First-principles data

| crystal | symmetry | system | theory | remark | result | expt. |
|---|---|---|---|---|---|---|
| Cd$_{5}$PbSe$_{4}$Te$_{2}$ | P3m1 | - | r2SCAN+rVV10 | - | theoretical smallest direct gap 0.803 eV | - |
| ordered Mg$_{0.5}$Zn$_{0.5}$O | P$\bar{4}$m2 | -2% biaxial strain in the (001) plane | r²SCAN | - | energy relative to the unstrained cell 3.636 meV/atom; mean in-plane stress, positive in tension -2.538 GPa | - |
| ordered Zr$_{0.5}$Ti$_{0.5}$Se$_{2}$ | P2/m | - | rVV10 | - | volume 24.2 Å³ per atom | volume = 23.13 Å³/atom (diffraction) |
| ordered In$_{0.75}$Ga$_{0.25}$Se$_{0.5}$S$_{0.5}$ | R3m | +1% biaxial strain in the (0001) plane | rev-vdW-DF2 | - | energy relative to the unstrained cell 1.333 meV/atom; mean in-plane stress, positive in tension 0.837 GPa | - |
| ordered AlP$_{0.25}$As$_{0.25}$Sb$_{0.5}$ | P$\bar{4}$m2 | - | DFT-LDA | - | elastic Debye temperature 357.3 K | - |
| Bi2STeCl2 | P3m1 | - | DFT-LDA | - | elastic constant C13 18.04 GPa; elastic constant C33 27.53 GPa; elastic constant C44 12.42 GPa; Poisson's ratio (Hill average) 0.282 | - |
| InSiTe$_{3}$ | P$\bar{3}$1m | +2.4% biaxial strain in the (0001) plane, other dimensions held | r2SCAN+D3(BJ) | - | energy relative to the unstrained cell 11.54 meV/atom; mean in-plane stress, positive in tension 2.325 GPa | - |
| Ba$_{3}$Bi$_{2}$O$_{8}$ | R$\bar{3}$m | - | GGA-PBEsol | - | elastic constant C13 59.07 GPa; elastic constant C33 174.2 GPa; elastic constant C44 3.85 GPa; Poisson's ratio (Hill average) 0.408 | - |
| ordered Mg$_{0.5}$Zn$_{0.5}$Se$_{0.25}$Te$_{0.75}$ | Cm | - | GGA-PBEsol | without LO-TO splitting | top optical phonon 291 cm⁻¹ | - |
| HfNb$_{3}$N$_{4}$ | Pmm2 | - | MACE-MPA-0 (machine-learned potential) | without LO-TO splitting | top optical phonon 616 cm⁻¹ | - |
| ZrRhBi | F$\bar{4}$3m | +2% biaxial strain in the (001) plane, other dimensions held | GGA-PBEsol | - | lowest optical phonon at the zone centre (negative if imaginary) 146.6 cm⁻¹ | - |
| ordered In$_{0.25}$Ga$_{0.25}$Al$_{0.5}$N | R$\bar{3}$m | -3% uniaxial strain along [0001], other dimensions held | HSE | - | theoretical smallest direct gap 3.964 eV | - |
| Ta$_{2}$NbN$_{3}$ | Cm | - | GGA-PBEsol | - | bulk modulus 355 GPa | - |
| Pd2InGa | P4/mmm | - | TPSS | - | volume 16.1 Å³ per atom | - |
| In2AlBAs4 | Amm2 | on the lattice of In2AlBP4 | r²SCAN | doubtful: the gap is so narrow that the bands may be crossed or inverted | theoretical band gap 0.11 eV | - |
| stannite Ag$_{2}$CdGeSe$_{4}$ | I$\bar{4}$2m | - | r²SCAN | doubtful: the gap is so narrow that the bands may be inverted | hole mass (harmonic mean over directions) 0.139 m_e | - |
| Ba$_{3}$Sr$_{2}$SnS$_{6}$ | C2 | - | GGA-PBEsol | - | lowest optical phonon at the zone centre (negative if imaginary) 51.84 cm⁻¹; mean electronic relative permittivity 5.849; long-wavelength refractive index (mean over directions) 2.418 | - |
| AgAlSiO4 | I-4 | - | HSE | - | theoretical smallest direct gap 4.572 eV | - |
| D019 MoIr$_{3}$ | - | - | r²SCAN | - | resistivity at 300 K 14.8 μΩ cm | - |
| Rb2MnSnS4 | I-42m | - | PBEsol+U | - | net moment 0.00 μB per atom | - |
| Cs$_{5}$AgO$_{2}$Te | P4/mmm | - | GGA-PBEsol | - | shear modulus (Hill average) 7.74 GPa; Young's modulus (Hill average) 20.56 GPa; elastic constant C11 33.86 GPa; elastic constant C12 9.04 GPa; elastic constant C13 13.71 GPa | - |
| Sc$_{3}$ZrSn$_{2}$ | P$\bar{4}$m2 | - | DFT-LDA | - | volume 22.1 Å³ per atom | - |
| InGaSTe$_{2}$ | Cc | -0.5% biaxial strain in the (001) plane | evGW@r2SCAN | - | theoretical band gap 2.57 eV | - |
| SrAl$_{2}$S$_{2}$Se$_{2}$ | Cccm | - | HSE12 | - | theoretical band gap 4.69 eV | - |